Calculated properties

## Ba2SnBi2 (No. 71)
r2SCAN+rVV10 results
volume: 37.6 Å^3/atom

## CaRuRhP2 (No. 119)
DFT (r2SCAN) results
volume: 15.8 Å^3/atom

## BaBeCl4 (Pnna)
r2SCAN+rVV10 results
volume: 25.8 Å^3/atom

## V4Rh4Pd5 (No. 87)
DFT (r2SCAN) results
volume: 14.1 Å^3/atom

## La2TeO6 (No. 14)
DFT (r2SCAN) results
volume: 15.4 Å^3/atom

## Sr3Ir2As4 (No. 12)
DFT (r2SCAN) results
volume: 23.7 Å^3/atom

## TaV2Sb (Ama2)
DFT (r2SCAN) results
volume: 16.1 Å^3/atom

## SrLaRu2Ge2 (No. 99)
DFT (r2SCAN) results
volume: 22.8 Å^3/atom

## Cs2VCl4F2 (No. 12)
r2SCAN+U+rVV10 results
volume: 25.7 Å^3/atom

## MnSbSe2Br (No. 62)
r2SCAN+rVV10 results
volume: 25.1 Å^3/atom
observed: volume = 25.57 Å³/atom (diffraction)

## AgPdAuO4 (No. 74)
DFT (r2SCAN) results
volume: 13.3 Å^3/atom

## Ca12Pd6Bi (No. 204)
DFT (r2SCAN) results
volume: 28.7 Å^3/atom

## Rb2PdPu3O12 (No. 12)
DFT (r2SCAN) results
volume: 17.2 Å^3/atom

## Cs2TlIn3F12 (R-3m)
DFT (r2SCAN) results
volume: 19.4 Å^3/atom

## LaYAg2Pb2 (No. 156)
DFT (r2SCAN) results
volume: 26.2 Å^3/atom

## BiGaCr2S6 (P21/m)
DFT (r2SCAN) results
volume: 20.6 Å^3/atom

## PbAl2O5 (No. 63)
DFT (r2SCAN) results
volume: 11.6 Å^3/atom

## Er5Bi3 (No. 62)
r2SCAN+rVV10 results
volume: 27.9 Å^3/atom

## CaLa2AlO (No. 123)
DFT (r2SCAN) results
volume: 24.6 Å^3/atom

## Fr3Sn2Br9 (No. 164)
r2SCAN+rVV10 results
volume: 36.1 Å^3/atom

## CoInGa2 (No. 63)
DFT (r2SCAN) results
volume: 16.0 Å^3/atom

## NaAgCa2Br6 (No. 146)
r2SCAN+rVV10 results
volume: 29.7 Å^3/atom

## Mg6CrN5 (No. 193)
DFT (r2SCAN) results
volume: 12.3 Å^3/atom

## WCo2Ru (No. 123)
DFT (r2SCAN) results
volume: 12.5 Å^3/atom

## Mg2RhSi2 (No. 12)
DFT (r2SCAN) results
volume: 16.7 Å^3/atom

## Ca2RhIr2 (No. 71)
DFT (r2SCAN) results
volume: 20.6 Å^3/atom

## Zr3Cu2Zn (No. 123)
DFT (r2SCAN) results
volume: 17.7 Å^3/atom

## IBr2 (P-1)
r2SCAN+rVV10 results
volume: 36.5 Å^3/atom

## type III KGdP4O12
DFT (r2SCAN) results
volume: 13.4 Å^3/atom
observed: volume = 13.35 Å³/atom (diffraction)

## Ca2Pt3AgSn4 (No. 115)
DFT (r2SCAN) results
volume: 22.7 Å^3/atom

## ScHfCu4 (No. 123)
DFT (r2SCAN) results
volume: 14.8 Å^3/atom

## Pd2CuAg (No. 123)
DFT (r2SCAN) results
volume: 14.7 Å^3/atom